Computed values

Si5Ge6C (space group Pm, no. 6), at p = 1.5 GPa
functional: rev-vdW-DF2
electronic density of states near the Fermi level (within about 0.4 eV): 0.075 states/eV per atom

4H-Ag (space group P63/mmc), -3% uniaxial strain along [0001]
functional: EAM (force field)
strain energy Es: 7.249 meV atom⁻¹
tension-positive uniaxial stress: -4.538 GPa

epsilon-Ti2N (space group P42/mnm)
functional: r2SCAN+D3(BJ)
volume per atom: 12.1 Å³/atom
observed: volume = 12.37 Å³/atom (diffraction)

MgCN2 (space group R-3m, no. 166), (11-20)-plane biaxial strain: -1%
functional: DFT-r2SCAN
directionally averaged hole effective mass (harmonic mean): 1.176 m₀
strain energy Es: 2.082 meV atom⁻¹
average in-plane stress (tensile positive): -3.104 GPa

ZrPt2SSe5 (space group P3m1)
functional: DFT (LDA)
volume per atom: 20.4 Å³/atom

Zr3MnAl3Si2 (space group P-62m)
functional: DFT-r2SCAN
electronic density of states near the Fermi level (within about 0.2 eV): 0.416 states/eV per atom
Voigt–Reuss–Hill shear modulus: 91.46 GPa
E_VRH: 224.2 GPa
second-order elastic constant C11: 232.3 GPa
second-order elastic constant C12: 84.98 GPa
second-order elastic constant C13: 85.78 GPa

Sr3Pd3Ga2Sn (space group Cm, no. 8)
functional: SevenNet-l3i5 (machine-learned potential)
volume per atom: 24.1 Å³/atom

Ni2Mo3O8 (space group P6_3mc, no. 186), +1% uniaxial strain parallel to [0001]
functional: DFT-r2SCAN
remark: doubtful: a label or description may not fit the structure that was computed
theoretical VBM–CBM gap: 0.00 eV
observed: unstrained Ni2Mo3O8 (polar hexagonal A2Mo3O8 (kamiokite type), P63mc): band gap = 1.7 eV (single crystal, optical transmittance)

UAgSb2 (space group P4/nmm, no. 129)
functional: DFT-PBEsol
theoretical density: 10.61 g cm⁻³
mean nearest-neighbour (NN) spacing: 2.976 Å
a: 4.295 Å
unit cell dimension c: 9.999 Å
⟨d⟩ from the Ag site to its 4 NNs: 2.873 Å

21H-SiC (space group P3m1, no. 156)
functional: DFT-PBEsol
lowest optical-branch frequency at the BZ center (negative for an imaginary mode): 43.95 cm-1
average high-frequency dielectric constant: 7.167
n∞ (orientational average): 2.677
refractive index difference ne − no: 0.042
observed: SiC (phase not stated): refractive index = 2.7 (at 488 nm, 298 K), size of the birefringence = 0.043 (visible); SiC (α): electronic permittivity = 6.7 (from n squared)

Ta4Re (space group I4/m, no. 87)
functional: DFT-PBEsol
volume per atom: 17.0 Å³/atom

Na2InNiF8 (space group P2/m)
functional: rev-vdW-DF2
remark: doubtful
electron effective mass m*: 5.46 m₀

ZnN (space group F-43m), on the lattice of CoN
functional: DFT-HSE06
theoretical VBM–CBM gap: 0.00 eV

SbO2IF8 (space group P2_1/c, no. 14)
functional: PET-MAD-S 1.6+D3(BJ) (machine-learned potential)
remark: without LO-TO splitting
highest optical phonon frequency at Γ: 830 cm-1

Li2BeSiTe4 (space group P1, no. 1)
functional: DFT-HSE06
theoretical minimum direct energy gap: 1.392 eV

TiNbCo2Cu (space group Cmmm, no. 65)
functional: DFT-PBEsol
electronic density of states near the Fermi level (within about 0.4 eV): 0.882 states/eV per atom
total energy with respect to the Pmc21-ordered phase: 5.481 meV atom⁻¹